{"compound": "TiCrAlC", "space_group": "P-6m2", "system": "neutral Al-on-Cr antisite, 32-atom cell", "method": "PBEsol+DMFT", "largest lasting moment of a d shell in the paramagnet [μB]": 0.657, "largest instantaneous moment of a d shell [μB]": 2.018}
{"compound": "La2Ir3AgGa4 intermetallic", "space_group": "P-4m2, no. 115", "system": "neutral antisite lanthanum on the gallium sublattice (site 2 of 3), calculated in a cell of 30 atoms", "method": "r²SCAN+rVV10", "density of states within about 0.4 eV of the Fermi level [states/eV per atom]": 0.576}
{"compound": "IrGe2 (iridium germanide)", "space_group": "Fm-3m, no. 225", "system": "antimony at the germanium position, sublattice concentration 1/16", "method": "r²SCAN+SOC", "density of states within about 0.4 eV of the Fermi level [states/eV per atom]": 0.386}
{"compound": "CaGe2 (calcium germanide)", "space_group": "P-3m1, no. 164", "method": "HSE06", "density of states within about 0.4 eV of the Fermi level [states/eV per atom]": 0.173}
{"compound": "Ga2Sn2Bi intermetallic", "space_group": "P4/mbm, no. 127", "system": "(100) face, slab thickness = 8.5 Å", "method": "r²SCAN+SOC", "remark": "doubtful: it includes the strain energy of another functional's geometry", "surface energy [J/m2]": 0.35}
{"compound": "Ni3AuSn2Sb (nickel gold tin antimonide)", "space_group": "P1, no. 1", "method": "PET-OMat-S (machine-learned potential)", "volume [Å³/atom]": 17.7}
{"compound": "SrMg4 intermetallic", "space_group": "I4/m, no. 87", "method": "PET-OMAD-S (machine-learned potential)", "volume [Å³/atom]": 27.3, "experimental value": "SrMg4 (P63/mmc): volume = 30.15 Å³/atom (diffraction)"}
{"compound": "CrRu8", "space_group": "I4/mmm", "method": "MS-B86bl", "density of states within about 0.4 eV of the Fermi level [states/eV per atom]": 1.102}
{"compound": "Hf2V3Fe intermetallic", "space_group": "R-3m, no. 166", "system": "neutral antisite hafnium on the iron sublattice, 24-atom supercell, referenced to the pure elements", "method": "PET-OMat-S (machine-learned potential)", "formation energy [eV]": 2.05}
{"compound": "SrMnTeO6", "space_group": "P312, no. 149", "method": "LDA", "largest spin moment on one atom [μB]": 2.627}
{"compound": "Nb2CrFe3 intermetallic", "space_group": "P63/mmc, no. 194", "method": "MACE-MPA-0 (machine-learned potential)", "volume [Å³/atom]": 13.4}
{"compound": "La2Rh4ZnGa3 intermetallic", "space_group": "P-4m2, no. 115", "system": "nickel at the zinc position, sublattice concentration 1/4", "method": "r²SCAN", "substitution energy [eV]": 0.95}